| compound | space group | system | theory | remark | result | measured |
|---|---|---|---|---|---|---|
| KCsH₂I₄ | I422 | - | PET-MAD-S 1.6 (machine-learned potential) | - | stiffness matrix element C44 4.14 GPa; Poisson's ratio (Hill) 0.293; longitudinal sound speed in the polycrystalline material 2.087 km/s; polycrystalline shear wave velocity 1.130 km/s; Debye temperature Θ_D from the average sound velocity 110.8 K | - |
| NiAgAl2 | Fm-3m | - | PBEsol+DMFT | - | computed VBM–CBM gap 0.00 eV | - |
| Cu₅Mn | Cmmm | - | PBEsol+DMFT | - | largest persistent d-electron local moment in the paramagnet 3.580 μ_B; max. instantaneous d moment 3.700 μ_B | - |
| 2H-TaS₂ | P6₃/mmc | -1.2% [11̄00] uniaxial strain | HSEsol+SOC | - | computed VBM–CBM gap 0.00 eV | - |
| PtPdGe | P6₃mc | (0001) biaxial strain, ε = +1.2% | MACE-MPA-0 (machine-learned potential) | - | strain energy 2.466 meV per atom; average in-plane stress (σ_xx + σ_yy)/2 (tensile > 0) 2.035 GPa | - |
| Ag₃Na₃As₂ | R3̄m | +3.6% [11̄00] uniaxial strain | HSE06 | - | c 20.32 Å; D_calc 4.673 g/cm³; average nearest-neighbor distance 2.768 Å; shortest Na–neighbor distance in the first coordination shell 2.928 Å; maximum distance from Na to its first-shell neighbors 3.861 Å; average Poisson strain -1.151 % | - |
| AlGaMgSe₂STe | P1 | - | r2SCAN | - | CBM effective mass 0.26 m_e | - |
| Y₂SrBaO₅ | P1̄ | (001) biaxial strain, ε = -1.5% | PBEsol | - | strain energy 3.813 meV per atom; average in-plane stress (σ_xx + σ_yy)/2 (tensile > 0) -2.447 GPa | - |
| Ag₃AsS₄ | Pmn2₁ | P = 1.5 GPa | PBEsol | - | volume per atom 20.8 Å³/atom | Ag3AsS4 (Pmn21) at ambient pressure: volume = 22.33 Å³/atom (diffraction) |
| NbTa₃Al₄O₁₆ | C2 | - | HSE06 | - | computed VBM–CBM gap 4.83 eV | - |
| BaMgCu | P4/nmm | - | PBEsol | without LO-TO splitting | highest Γ-point phonon frequency 260 1/cm | - |
| CoTi₄S₈ | C2/m | - | PBEsol | - | magnetization M 0.06 μB/atom | - |
| SnZnPb₂Te₄ | P4/mmm | P = 1 GPa | PET-MAD-S 1.6 (machine-learned potential) | - | volume per atom 31.2 Å³/atom | - |
| SiO2 | C2 | - | MACE-MPA-0 (machine-learned potential) | - | volume per atom 17.5 Å³/atom | SiO2 (P3221): volume = 12.55 Å³/atom (diffraction) |
| HfPd2In | P4/mmm | - | HSEsol | - | volume per atom 17.6 Å³/atom | - |
| TiC | P6̄m2 | - | HSE03 | - | density of states within about 0.2 eV of the Fermi energy 0.129 states/eV per atom | - |
| SnGeSe2 | P-1 | - | SCAN+rVV10 | - | volume per atom 24.5 Å³/atom | - |
| Mg₂HgS₂Te | P3m1 | +1% [0001] uniaxial strain | revTPSS | - | volume per atom 27.2 Å³/atom | - |
| C₄H₆N₄O₃S₂ | P1̄ | - | N12 | - | CBM effective mass 3.27 m_e | - |
| ZrTaV2O6 | R3 | - | r2SCAN | doubtful: the average over energy may be far from the value at the Fermi level itself, and can even change the other way | density of states within about 0.2 eV of the Fermi energy 0.220 states/eV per atom | - |
| In₃P₂As | I4̄m2 | - | HSE06 | - | volume per atom 26.6 Å³/atom | - |
| Bi₄SnS₇ | Cm | -3% [100] uniaxial strain | r2SCAN | - | CBM effective mass 0.24 m_e | - |
| Ni₅Co₇ | Pmm2 | +3% [001] uniaxial strain | HISS | doubtful | strain energy -16.89 meV per atom; applied uniaxial stress (σ > 0 for tension) 2.091 GPa | - |
| Al₂ZnO₄ | I4₁/amd | using the ZnV₂O₄ cell parameters | r2SCAN | - | median energy of optical excitations 12.04 eV | - |